Computed values

When hexagonal bismuth trifluoride (space group P63/mmc, hexagonal) (at 7.5 GPa) is calculated with hybrid DFT (HSE06), the volume is 12.3 Å³/atom. Experiment gives BiF3 (Fm-3m) at ambient pressure a volume of 12.09 Å³/atom (295 K, diffraction). When tetragonal Zn5Se4Te (space group I4/mmm, tetragonal) is calculated with MACE-MPA-0 (machine-learned potential), the shear modulus (Hill average) is 33.06 GPa, the Young's modulus (Hill average) is 84.48 GPa, the elastic constant C11 is 108.1 GPa, the elastic constant C12 is 41.06 GPa, the elastic constant C13 is 41.71 GPa and the elastic constant C33 is 105.0 GPa. We ran rMGGAC on CsCl-type strontium telluride (space group Pm-3m, cubic) (at 3 GPa) and found that its mean electron effective mass is 0.39 m_e. We ran RPA@r²SCAN on hexagonal Rh3YB2 (space group P6/mmm, hexagonal) and found that its formation energy is -0.73 eV/atom. We ran mTASK on cubic zinc peroxide and found that its theoretical band gap is 4.03 eV. In experiments on ZnO2 (Pa-3), the band gap is 4.6 eV (nanostructure, optical absorption). When monoclinic Pb3CaGe2O8 (space group C2, monoclinic) (+0.5% uniaxial strain along [010]) is calculated with DD-r²SCANH, the theoretical band gap is 4.82 eV. We ran DFT (LDA) on monoclinic VMo3Se4Te4 (space group Pm, monoclinic) (-4.5% uniaxial strain along [010]) and found that its density of states within about 0.4 eV of the Fermi level is 0.402 states/eV per atom. We ran ωB97X on rhombohedral rubidium lead trichloride (space group R-3, rhombohedral) and found that its theoretical smallest direct gap is 9.069 eV.